formula	symmetry	case	method	remark	calculated band gap [eV]	expt.
La2Pd4InAl	P-3m1	(10-10) surface, 11.7 Å film	GGA-PBEsol	-	0.0	-
orthorhombic Ag2SeO4(001) surface	Fddd, #70	slab thickness = 12.5 Å	HSE	-	2.6	-
monoclinic Ba2In2O5(001) surface	C2/m, #12	slab thickness = 11.9 Å	optB86b-vdW	-	1.2	Ba2In2O5 (Ima2): optical gap 2.94 eV (at an unstated temperature, by diffuse reflectance spectroscopy, on a polycrystal)
trigonal Zn2InSb2(11-20) surface	P-3m1, #164	slab thickness = 4.3 Å	HSEsol+SOC	-	0.0	-
rhombohedral TiTa2Nb3Ge3	R3, #146	-	r²SCAN	-	0.0	-
tetragonal TiNi4(110) surface	I4/m, #87	slab thickness = 15.9 Å	r2SCAN+rVV10	-	0.0	-
Sr2GeNAs	P21/m	-	DFT-LDA	doubtful: the gap is so narrow that the bands may be crossed or inverted	0.1	-
tetragonal SiSe2	P-4m2, #115	two-dimensional structure, 3-layer stack	HSE06+D3	-	2.0	bulk SiSe2 (phase not stated): band gap 2.4 eV
monoclinic SrZrPdTe3(010) surface	P21/m, #11	slab thickness = 8.2 Å	HSE	-	1.2	-
rhombohedral PbTa2V2O11	R-3m, #166	-	DD-RSH-CAM	-	5.2	PbTa2V2O11 (Cm): band gap 2.24 eV (powder, UV-vis diffuse reflectance)
tetragonal FeNiCu2(110) surface	P4mm, #99	slab thickness = 5.3 Å	DFT-LDA	-	0.0	-
hexagonal Fr2RbSb(0001) surface	P63/mmc, #194	slab thickness = 6.0 Å	HSE	-	0.5	-